DFT results

Calculations on CdSn₂GeO₄ (space group Cm) with rev-vdW-DF2 yield a calculated energy band gap of 0.6 eV. With GW (G0W0@PBE), we obtain for Mo₂SSe₃ (space group P3m1) a calculated energy band gap of 1.0 eV. Calculations on Ru2GeSi (space group P21) (+1.6% uniaxial strain along [010], other dimensions held) with HSE06@PBE (remark: doubtful: the step to a band edge, which was taken from another method's bands, may not hold here) yield a calculated energy band gap of 0.2 eV. When unstrained RuSi0.5Ge0.5 (alloy, P213) is measured, the band gap is 0.2 eV (electrical transport). With TPSS, we obtain for Cd₅SeTe₄ (space group Imm2) a calculated energy band gap of 0.7 eV. Experimentally, Cd5SeTe4 (alloy, F-43m) has a band gap of 1.43 eV (photoluminescence).